Benchmark for Eu3Fe5O12 (Ia-3d)

### Net moment
| source | value | notes |
|---|---|---|
| DFT-LDA | 0.648 μB/atom | calculated |
| r²SCAN | 0.65 μB/atom | calculated |
| r2SCANh | 0.65 μB/atom | calculated |
| PBE0 | 0.65 μB/atom | calculated |
| HSE | 0.65 μB/atom | calculated |
| HSEsol | 0.65 μB/atom | calculated |
| r2SCAN+D4 | 0.65 μB/atom | calculated |
| B3LYP | 0.65 μB/atom | calculated |
| revPBE+D3 | 0.652 μB/atom | calculated |
| PBE+D3 | 0.651 μB/atom | calculated |
| GGA-PBEsol | 0.65 μB/atom | calculated |
| r2SCAN+U | 0.65 μB/atom | calculated |
| GGA-PBE | 0.653 μB/atom | calculated |
| revPBE | 1.15 μB/atom | calculated |
| expt. | 0.139 μB | saturation moment per atom, garnet, 0 K |
| expt. | 0.138 μB | saturation moment per atom, garnet, 0 K |

### C44
| source | value | notes |
|---|---|---|
| HSE | 75.4 GPa | calculated |
| GGA-PBEsol | 57.3 GPa | calculated |
| r2SCAN+U | 69.7 GPa | calculated |
| HSEsol | 77 GPa | calculated |
| r²SCAN | 68.5 GPa | calculated |
| r2SCANh | 74.1 GPa | calculated |
| GGA-PBE | 55.3 GPa | calculated |
| PBE+U | 61.3 GPa | calculated |
| r2SCAN0 | 79.8 GPa | calculated |
| BLYP | 56.8 GPa | calculated |
| PBE0 | 75.5 GPa | calculated |
| DFT-LDA | 60 GPa | calculated |
| RPBE | 54.5 GPa | calculated |
| r2SCAN+rVV10 | 68.6 GPa | calculated |
| expt. | 76.2 GPa | ultrasonic velocities |

### Young's modulus
| source | value | notes |
|---|---|---|
| HSEsol | 207 GPa | calculated |
| r2SCAN+U | 189 GPa | calculated |
| r²SCAN | 185 GPa | calculated |
| RPBE | 141 GPa | calculated |
| r2SCANh | 199 GPa | calculated |
| r2SCAN+rVV10 | 188 GPa | calculated |
| HSE | 200 GPa | calculated |
| DFT-LDA | 160 GPa | calculated |
| PBE+D3 | 148 GPa | calculated |
| PBE0 | 200 GPa | calculated |
| r2SCAN0 | 213 GPa | calculated |
| GGA-PBE | 143 GPa | calculated |
| GGA-PBEsol | 149 GPa | calculated |
| r2SCAN+D3 | 187 GPa | calculated |
| expt. | 192.6 GPa | garnet, 298 K, Hill average of single-crystal stiffnesses |

### Poisson's ratio
| source | value | notes |
|---|---|---|
| B3LYP | 0.286 | calculated |
| GGA-PBE | 0.312 | calculated |
| r²SCAN | 0.297 | calculated |
| DFT-LDA | 0.307 | calculated |
| GGA-PBEsol | 0.322 | calculated |
| r2SCAN+U | 0.294 | calculated |
| PBE+D3 | 0.316 | calculated |
| PBE0 | 0.292 | calculated |
| PBE+U | 0.292 | calculated |
| HSE | 0.291 | calculated |
| r2SCAN+D4 | 0.299 | calculated |
| r2SCAN0 | 0.293 | calculated |
| revPBE+D3 | 0.311 | calculated |
| HSE06+D3 | 0.296 | calculated |
| expt. | 0.293 | garnet, 298 K, Hill average of single-crystal stiffnesses |

### Lattice constant a
| source | value | notes |
|---|---|---|
| GGA-PBE | 12.54 Å | calculated |
| r2SCAN+rVV10 | 12.44 Å | calculated |
| HSE | 12.48 Å | calculated |
| revPBE | 12.67 Å | calculated |
| r2SCANh | 12.46 Å | calculated |
| HSE06+D3 | 12.4 Å | calculated |
| PBE0 | 12.48 Å | calculated |
| GGA-PBEsol | 12.32 Å | calculated |
| DFT-LDA | 12.12 Å | calculated |
| B3LYP | 12.59 Å | calculated |
| r²SCAN | 12.48 Å | calculated |
| PBE+D3 | 12.45 Å | calculated |
| r2SCAN+U | 12.52 Å | calculated |
| PBE+U | 12.63 Å | calculated |
| expt. | 12.497 Å | diffraction |

### Bulk modulus
| source | value | notes |
|---|---|---|
| revPBE+D3 | 130 GPa | calculated |
| DFT-LDA | 138 GPa | calculated |
| PBE0 | 161 GPa | calculated |
| r2SCAN+U | 153 GPa | calculated |
| r2SCAN+rVV10 | 158 GPa | calculated |
| PBE+D3 | 133 GPa | calculated |
| HSE06+D3 | 168 GPa | calculated |
| r²SCAN | 152 GPa | calculated |
| GGA-PBEsol | 139 GPa | calculated |
| GGA-PBE | 127 GPa | calculated |
| r2SCAN+D3 | 156 GPa | calculated |
| revPBE | 120 GPa | calculated |
| HSE | 159 GPa | calculated |
| B3LYP | 150 GPa | calculated |
| expt. | 155 GPa | garnet, single crystal, 298 K, from single-crystal stiffnesses |